Simulation summary

* SbAs3Te6 (P2_1/m), +2.4% biaxial strain in the (001) plane: r2SCAN volume per atom 33.1 Å³/atom
* CuGePSe (R3m), +0.75% biaxial strain in the (10-10) plane: r2SCAN volume per atom 20.5 Å³/atom
* CuAg9 (P4/m), -1.5% biaxial strain in the (100) plane: r2SCAN volume per atom 16.6 Å³/atom
* SnSrBaO4 (Cmc2_1): HSE06 volume per atom 15.6 Å³/atom
* La4As2SSe2 (C2/m), -2% uniaxial strain along [010]: PBEsol volume per atom 26.9 Å³/atom
* TaKO2 (P6_3/mmc): r2SCAN volume per atom 12.6 Å³/atom
* Cu3Ag7 (C2/m): EAM (force field) volume per atom 15.5 Å³/atom
* D022 Al3Nb (I4/mmm), -2% biaxial strain in the (110) plane: HISS volume per atom 15.1 Å³/atom
* W6Mo (C2/m), at 6 GPa: WC volume per atom 15.5 Å³/atom
* SnGaPt6 (Fm-3m), at 6 GPa: OFR2 volume per atom 15.1 Å³/atom
* CdZn2Sr3Ba3Ge3 (Imm2): HSE06 volume per atom 31.8 Å³/atom
* C3H6N2S (P2_1/c), at 2 GPa: PET-OMAD-S+D3(BJ) (machine-learned potential) volume per atom 7.9 Å³/atom; vs experimental value: C3H6N2S (P21/c) at ambient pressure: volume 9.55 Å³/atom (120 K, diffraction)
* Fe5B2Si (I4/mcm): PBEsol volume per atom 9.4 Å³/atom
* Mo2V2C3 (R3m), at 8 GPa: r2SCAN volume per atom 10.2 Å³/atom
* AlB2-type MoB2: PBEsol volume per atom 8.6 Å³/atom; vs experimental value: volume 8.27 Å³/atom (diffraction)
* In3SrBa2Ge3H3 (R3): MACE-MPA-0 (machine-learned potential) volume per atom 23.2 Å³/atom
* Si3Ge7 (I-4m2), +2.4% uniaxial strain along [100]: HSE06 volume per atom 22.3 Å³/atom
* SnCdMg4S6 (P2/m): PET-OMat-S (machine-learned potential) volume per atom 19.6 Å³/atom
* Fe5Ni6Al (Immm), -0.75% uniaxial strain along [001]: PBEsol volume per atom 10.9 Å³/atom
* C14H4S12 (P-1): r2SCAN+D3(BJ)-ATM volume per atom 15.4 Å³/atom; vs experimental value: volume 15.67 Å³/atom (292 K, diffraction)
* SnRhTiLi (F-43m): HSE06 volume per atom 15.1 Å³/atom
* C8H8N2O2 (C2/c), at 3 GPa: rVV10 volume per atom 8.0 Å³/atom; vs experimental value: C8H8N2O2 (C2/c) at ambient pressure: volume 9.64 Å³/atom (173 K, diffraction)
* InAlGa4N6 (Cmmm), +0.8% uniaxial strain along [001]: HISS volume per atom 9.6 Å³/atom
* SnSrO3 (Imma), +3.6% uniaxial strain along [010]: PBEsol volume per atom 13.5 Å³/atom; vs experimental value: unstrained SnSrO3 (Pnma): volume 13.07 Å³/atom (diffraction)